{"compound": "hexagonal Ba4Sr3IClF12", "space_group": "#174", "method": "r2SCAN", "hole self-trapping energy [eV]": 0.57, "depth of the self-trapped hole's level [eV]": 1.67, "hole hopping barrier [eV]": 0.08}
{"compound": "Ti2NbWC4", "space_group": "P63/mmc", "system": "(10-11) surface", "method": "r2SCAN", "surface energy [J/m2]": 2.75}
{"compound": "Ba5In3HfTa3O18", "space_group": "P1", "system": "neutral In vacancy", "method": "r2SCAN", "change of the net moment by a vacancy [μB]": 1}
{"compound": "rhombohedral La4Ni3O12", "space_group": "#148", "method": "r2SCAN", "formation energy [eV/atom]": -2.44}
{"compound": "orthorhombic Zn2PCl", "space_group": "#33", "method": "HSE06", "magnetic moment [μB/atom]": 0.00}
{"compound": "orthorhombic Hf11ZrNi12", "space_group": "#44", "method": "r2SCAN", "density [g/cm³]": 11.91, "energy above competing phases [meV/atom]": 0, "cohesive energy [eV/atom]": 5.98, "states at Fermi level [per eV per atom]": 0.56}
{"compound": "rhombohedral YGaF6 (01-12) surface", "space_group": "#148", "method": "r²SCAN+rVV10", "ionization potential [eV]": 9.05}
{"compound": "monoclinic Cs2SnSe2S", "space_group": "#12", "method": "r²SCAN+rVV10, Reuss's bound at 300 K", "Reuss bulk modulus at 300 K by r2SCAN [GPa]": 14.1}
{"compound": "gamma-lithium aluminium oxide", "method": "HSE06", "calculated least direct gap [eV]": 6.55, "density [g/cm³]": 2.63, "experiment": "density = 2.55 g/cm³ (γ)"}
{"compound": "tetragonal TiNi6Pt4ZnAl8 (1110) surface", "space_group": "#123", "method": "RPBE", "adsorption energy of C by RPBE [eV]": 2.70}
{"compound": "orthorhombic LiBaPd", "space_group": "#62", "method": "r2SCAN", "bulk modulus [GPa]": 28}
{"compound": "Li3ThSnAs3", "space_group": "R-3m", "method": "HSEsol", "volume [Å³/atom]": 21.4}
{"compound": "tetragonal Li2Ag4Ca3Mg3F18", "space_group": "#127", "method": "r²SCAN+rVV10", "bulk modulus [GPa]": 84}
{"compound": "cubic germanium disulphide", "space_group": "#217", "method": "r²SCAN+rVV10", "volume [Å³/atom]": 29.0, "experiment": "GeS2 (I-42d): volume = 22.88 Å³/atom (diffraction)"}
{"compound": "monoclinic AgVO4", "space_group": "#15", "method": "r²SCAN+U", "bulk modulus [GPa]": 40}
{"compound": "triclinic KBaRh3PtBi4 (100) surface", "space_group": "#2", "method": "r²SCAN+rVV10", "surface energy [J/m2]": 0.80}